DFT results

When GeSi₃ (Pmn2₁, orthorhombic) is calculated with r²SCAN, the volume is 21 Å^3/atom.
We ran r²SCAN on Nb3Ta3PtAl (R3) (+2.25% biaxial strain in the (0001) plane) and found that its volume is 18 Å^3/atom.
We ran WC on Al₂ScLaO₆ (R32, rhombohedral) and found that its volume is 10 Å^3/atom.
When Ni₂Al₃ (R3̄m, rhombohedral) (+1% (112̄0) biaxial strain) is calculated with SevenNet-l3i5 (machine-learned potential), the volume is 14 Å^3/atom.
We ran GFN1-xTB (tight binding) on AlGaP₂ (Pmn2₁, orthorhombic) and found that its volume is 22 Å^3/atom.
When Re₃S₄Cl (P1̄, triclinic) (+3% (001) biaxial strain) is calculated with PET-OMAD-S+D3(BJ) (machine-learned potential), the volume is 19 Å^3/atom.
When CuAu-ordered Ga2SbAs (P-4m2) (+0.8% biaxial strain in the (110) plane) is calculated with GGA-PBE, the volume is 27 Å^3/atom.
We ran GGA-PBEsol on Mg₃SeTe₂ (P3̄m1, trigonal) and found that its volume is 24 Å^3/atom.
When anatase-type ZrO₂ (I4₁/amd, tetragonal) (uniaxial strain ∥ [001]: -1.5%) is calculated with r²SCAN, the volume is 14 Å^3/atom. Experiment gives unstrained ZrO2 (P21/c) a volume of 11.74 Å³/atom (diffraction).
We ran GGA-PBE on Nb₆Zr₂C₃N₅ (P3m1, trigonal) (+3% (0001) biaxial strain) and found that its volume is 12 Å^3/atom.
We ran GGA-PBE on Ga₂Ni₇Ge₂ (P6̄m2, hexagonal) and found that its volume is 12 Å^3/atom.
We ran PET-OMAD-S (machine-learned potential) on stannite Cu2ZnGeS4 (I-42m) and found that its volume is 18 Å^3/atom.
We ran SevenNet-l3i5 (machine-learned potential) on BaCO3 (Pnma) and found that its volume is 16 Å^3/atom. Experiment gives BaCO3 (Pnma) a volume of 15.23 Å³/atom (298 K, diffraction).
When Hf₂Pd (Fm3̄m, cubic) is calculated with r²SCAN, the volume is 22 Å^3/atom. In experiments on Hf2Pd (I4/mmm), the volume is 19.48 Å³/atom (diffraction).
We ran r²SCAN on β-Li₃Sb and found that its volume is 18 Å^3/atom. Measurements on it find a volume of 17.75 Å³/atom (diffraction).
When ZrHfO₄ (P4̄m2, tetragonal) (-1% (001) biaxial strain) is calculated with GGA-PBEsol, the volume is 11 Å^3/atom.
We ran LDA on GaInSb₂ (Ima2, orthorhombic) and found that its volume is 31 Å^3/atom.
When Nb₃Au₂S₆Te (P6̄2m, hexagonal) is calculated with LDA, the volume is 18 Å^3/atom.
When In2GaAl2Sb5 (Cm) is calculated with LDA, the volume is 30 Å^3/atom.
We ran optB88-vdW on NbTaN₂ (P6̄m2, hexagonal) (uniaxial strain ∥ [0001]: +1%) and found that its volume is 11 Å^3/atom.
When Ga5Al3N8 (P3m1) is calculated with PET-MAD-S 1.6 (machine-learned potential), the volume is 11 Å^3/atom.
When Nb₆TaN₇ (P6̄m2, hexagonal) is calculated with MACE-MPA-0 (machine-learned potential), the volume is 11 Å^3/atom.
When In2TeS (Fmmm) (+1.6% uniaxial strain along [001]) is calculated with r²SCAN, the volume is 30 Å^3/atom.
We ran r²SCAN on Si₃GeN₄SeO (P1, triclinic) (+1.5% (100) biaxial strain) and found that its volume is 13 Å^3/atom.